Simulation summary

With PBE, we obtain for trigonal Ga8N5P3 in P3m1 (+3% (0001) biaxial strain, out-of-plane dimension fixed) a theoretical bandgap of 0.0 eV. With PBE0, we obtain for zinc-blende SnC in F-43m (remark: doubtful: the pseudopotential, basis or grid may have caused an error) a theoretical bandgap of 2.7 eV. Calculations on trigonal MoRu2Ir2Al4 in P3m1 (uniaxial strain ε = +1.5% along [0001]) with LDA yield a theoretical bandgap of 0.0 eV. Calculations on tetragonal AgPb3 in I4/mmm ((100) plane strained biaxially by -1.5%) with PBE yield a theoretical bandgap of 0.0 eV. In the lab, unstrained MgTe (zincblende, F-43m) shows a band gap of 3.4 eV (direct, low temperature). Calculations on cubic MgTe in Fm-3m (uniaxial strain ε = +2% along [111]) with HSE06@PBE yield a theoretical bandgap of 1.0 eV. With PBEsol, we obtain for cubic NaNi4Sb12 in Im-3 a theoretical bandgap of 0.0 eV. With r2SCAN, we obtain for GeSiO4 in Cmmm a theoretical bandgap of 3.4 eV. With HSE06@PBE, we obtain for orthorhombic NaAgCl2 in Amm2 a theoretical bandgap of 3.1 eV. With LDA, we obtain for CrS2 in Fd-3m (+3% biaxial strain in the (001) plane) a theoretical bandgap of 0.0 eV. Calculations on a two-dimensional crystal of ordered Sn0.5Ge0.5S (in the SnGeSe2 lattice) with PBE yield a theoretical bandgap of 1.7 eV. Calculations on hexagonal perovskite RbNiCl3 with PBE0 yield a theoretical bandgap of 4.8 eV. Calculations on cubic Ba2SrSeO6 in Fm-3m with HSE06@PBE yield a theoretical bandgap of 4.5 eV. Calculations on In3B4P7 in Cm (at 2 GPa) with r2SCANh yield a theoretical bandgap of 0.6 eV. Measurements on unstrained ZrTiO4 (alloy, Pbcn) find a band gap of 3.65 eV (diffuse reflectance at room temperature). Calculations on ZrTiO4 in P2/c (+2% biaxial strain in the (010) plane, other dimensions held) with HSE06 yield a theoretical bandgap of 4.3 eV. When MgSnN2 (alloy, Fm-3m) is measured, the band gap is 2.3 eV. With PBE+D3(BJ), we obtain for trigonal MgSnN2 in P3m1 a theoretical bandgap of 0.0 eV. With PBE, we obtain for tetragonal ordered Sn0.5Ge0.5As in I-42d a theoretical bandgap of 0.0 eV. Calculations on tetragonal Ba2La2MnO6 in I4/mmm (uniaxial strain ε = -1.5% along [110]) with PBEsol yield a theoretical bandgap of 0.0 eV. Calculations on hexagonal NiFe9 in P-6m2 with LAK yield a theoretical bandgap of 0.0 eV. With HSE06, we obtain for triclinic AgScSTe in P1 a theoretical bandgap of 1.9 eV. With PW91, we obtain for orthorhombic ordered Hf0.5Zr0.5NbN2 in Pmm2 a theoretical bandgap of 0.0 eV. Calculations on C15 NbCr2 in Fd-3m (+2.4% biaxial strain in the (001) plane) with r2SCAN yield a theoretical bandgap of 0.0 eV. With rSCAN, we obtain for trigonal ordered Mg0.5Zn0.5Te in P3m1 a theoretical bandgap of 1.9 eV. Experimentally, unstrained GaS (P63/mmc) has a band gap of 2.5 eV. With PBE+D3(BJ), we obtain for beta-GaS in P63/mmc (on the lattice of GaSe) a theoretical bandgap of 0.9 eV. With PBEsol, we obtain for monoclinic ordered MoTiSi1.5Ge0.5 in Pm ((001) plane strained biaxially by +1%) a theoretical bandgap of 0.0 eV.